Calculated properties

crystal	space group	case	expt.	method	remark	result
Li2Zn2AsP	Cm	+2.4% uniaxial strain along [100], other dimensions held	-	HSE06	-	calculated band gap 1.67 eV
S	P3<sub>2</sub>21, trigonal	+1.5% strain along [0001], no Poisson relaxation	unstrained S (Fddd): band gap 2.6 eV (300 K)	DSH	-	calculated band gap 3.97 eV
CHfInTi<sub>2</sub>	P4/mmm, tetragonal	-	-	LDA	-	energy of formation -0.61 eV/atom
CsTlO2	R-3m	-	-	PBEsol	-	volume 17.9 Å³/atom
CoNiZr<sub>4</sub>	I422, tetragonal	-	-	mBEEF	-	volume 17.9 Å³/atom
MoSeTe	P-3m1	-	-	rVV10	-	lowest optical phonon at the zone centre (negative if imaginary) 19.20 cm⁻¹
Al<sub>2</sub>As<sub>2</sub>Cs<sub>2</sub>S	C2/m, monoclinic	pressurized to 8 GPa	-	LDA	without LO-TO splitting	top optical phonon 510 cm-1
ordered Mg<sub>0.5</sub>Zn<sub>0.5</sub>O	Pmmn, orthorhombic	-	Mg0.5Zn0.5O (alloy, P63mc): band gap 4.5 eV (film)	MN12-SX	-	calculated smallest direct gap 4.894 eV
MoP	P-6m2, hexagonal	+0.8% [1-100] uniaxial strain	-	r²SCAN	-	mean transverse strain -0.189 %
AuBi<sub>3</sub>Cu	P2<sub>1</sub>/m, monoclinic	-	-	PET-OMat-S (machine-learned potential)	-	lowest optical phonon at the zone centre (negative if imaginary) 30.17 cm⁻¹
Ca4PbTe5	I4/mmm	-	-	PET-OMAD-S (machine-learned potential)	-	lowest optical phonon at the zone centre (negative if imaginary) 26.21 cm⁻¹
Bi<sub>3</sub>SbSe<sub>3</sub>Te<sub>3</sub>	R3m, rhombohedral	-	-	vdW-DF-cx	-	mean electron mass 0.16 m_e
AuPd<sub>4</sub>Sn	C2/m, monoclinic	-1.5% [001] uniaxial strain	-	r²SCAN	-	longest distance from Au to its first shell of neighbours 2.863 Å; mean transverse strain 0.547 %
CoCs<sub>2</sub>FS<sub>2</sub>	P-3m1, trigonal	+2.25% strain along [0001], no Poisson relaxation	-	r2SCAN+rVV10	-	energy relative to the unstrained cell 3.662 meV/atom; uniaxial stress, positive in tension 2.380 GPa
ordered Si<sub>0.5</sub>Ge<sub>0.125</sub>Sn<sub>0.375</sub>	Pmm2, orthorhombic	-	-	rev-vdW-DF2	-	density of states within about 0.2 eV of the Fermi level 0.040 states/eV per atom
AuPd<sub>2</sub>V	P4/mmm, tetragonal	+1.5% strain along [100], no Poisson relaxation	-	HISS+SOC	-	density of states within about 0.2 eV of the Fermi level 0.437 states/eV per atom; mean Fermi velocity 6.265 10⁵ m/s; energy relative to the unstrained cell 2.172 meV/atom; uniaxial stress, positive in tension 2.986 GPa
AuIrS<sub>2</sub>	R-3m, rhombohedral	-2% [0001] uniaxial strain	-	RS-DDH	-	calculated smallest direct gap 2.275 eV
NbW	Cmme, orthorhombic	-	-	r²SCAN	-	volume 16.8 Å³/atom
CaCd<sub>7</sub>O<sub>8</sub>	P3m1, trigonal	-	-	SevenNet-l3i5 (machine-learned potential)	-	elastic constant C44 20.22 GPa; Poisson's ratio (Hill average) 0.404; longitudinal speed of sound in a polycrystal 4.555 km/s; transverse speed of sound in a polycrystal 1.829 km/s; elastic Debye temperature 239.0 K
CSiSn	P-3m1, trigonal	+1.5% [1-100] uniaxial strain	-	r²SCAN	-	lattice constant a 3.692 Å; lattice constant c 9.258 Å; density 4.871 g/cm³; mean distance to the nearest neighbour 2.038 Å; shortest distance from C to its first shell of neighbours 1.561 Å; longest distance from C to its first shell of neighbours 1.561 Å
Fe<sub>2</sub>Ir<sub>3</sub>RhTa<sub>2</sub>	Fmmm, orthorhombic	-	-	HSE06	-	density of states within about 0.2 eV of the Fermi level 0.210 states/eV per atom; spin polarisation near the Fermi level -51.60 %; largest spin moment on one atom 3.227 μB
Cu<sub>3</sub>HgS<sub>3</sub>Te	R3m, rhombohedral	-	-	HSE06	doubtful: it includes the strain energy of another functional's geometry	energy of formation -0.06 eV/atom
MoNi	P4/nmm	on the lattice of TaNi	-	r2SCAN+rVV10	-	density of states within about 0.2 eV of the Fermi level 1.367 states/eV per atom; mean Fermi velocity 2.118 10⁵ m/s
BGa<sub>3</sub>P<sub>4</sub>	R3m, rhombohedral	-1% [0001] uniaxial strain	-	HSE06	-	calculated smallest direct gap 1.543 eV